First-principles data

formula & symmetry & case & method & remark & result & lab value \\
\hline
NbVC & P4/nmm & - & DFT (r2SCAN) & - & mean atomic volume 12.2 Å³ per atom & - \\
WC-type CrC & P-6m2 & - & DFT (PBEsol) & - & density of states within about 0.2 eV of the Fermi energy 0.314 states/eV per atom; mean carrier speed at the Fermi energy 3.821 10⁵ m/s & - \\
Zn2HfSiO6 & R3 & - & MACE-MPA-0 (machine-learned potential) & - & B0 127 GPa & - \\
4H-SiC & - & -1.5% biaxial strain in the (10-10) plane & PET-MAD-S 1.6+D3(BJ) (machine-learned potential) & - & mean atomic volume 10.0 Å³ per atom & unstrained SiC (51-layer polytype, R3m): volume = 10.34 Å³/atom (diffraction) \\
LiPC2O6 & R32 & - & PET-OMat-S (machine-learned potential) & - & mean atomic volume 10.3 Å³ per atom & - \\
ReSSe & P63mc & - & r²SCAN+rVV10 & - & density of states within about 0.2 eV of the Fermi energy 0.697 states/eV per atom & - \\
ordered Hf0.25Ti0.75Si & Pm & +2.4% biaxial strain in the (001) plane, other dimensions held & PET-OMat-S (machine-learned potential) & - & energy difference ΔE with respect to the unstrained lattice 18.78 meV/atom; average of the two in-plane principal stresses (tension taken as positive) 7.654 GPa & - \\
CdZnSSe & P3m1 & +3.6% uniaxial strain along [0001] & DFT (LDA) & doubtful: the gap is so narrow that the bands may be inverted & directionally averaged hole effective mass (harmonic mean) 0.149 m0 & - \\
TiSiC2 & P3m1 & - & DFT (PBE) & - & θD from the mean sound velocity 706.3 K & - \\
Hg2AsI & P3m1 & - & PET-OMat-S (machine-learned potential) & - & ΔHf 0.02 eV atom⁻¹ & - \\
ordered SnS0.25Se1.25Te0.5 & P3m1 & +3% biaxial strain in the (0001) plane & PBE+D3 & - & mean atomic volume 27.6 Å³ per atom & - \\
ordered K0.5Na0.5LiSe & P4mm & - & PBE+D3(BJ) & - & c33 40.61 GPa; c44 12.79 GPa; isotropic Poisson ratio (VRH) 0.272; vL (polycrystal) 4.145 km s⁻¹; transverse sound velocity vt of the polycrystalline aggregate 2.321 km s⁻¹; θD from the mean sound velocity 277.0 K & - \\
CsZr2P2 & I4/mmm & - & PET-OMat-S (machine-learned potential) & without LO-TO splitting & maximum zone-center phonon frequency (no LO-TO splitting) 326 cm⁻¹ & - \\
AlCl3 & - & sheet, +2% biaxial strain in its plane & PET-OMat-S (machine-learned potential) & without LO-TO splitting & maximum zone-center phonon frequency (no LO-TO splitting) 456 cm⁻¹ & - \\
ordered Sb2Se1.5Te1.5 & Pmn21 & -0.5% biaxial strain in the (010) plane & DFT (LDA) & - & calculated Eg^dir 0.425 eV & - \\
GeSb2S4 & - & isolated sheet & rev-vdW-DF2 & doubtful & ionization potential (IP) 6.19 eV & - \\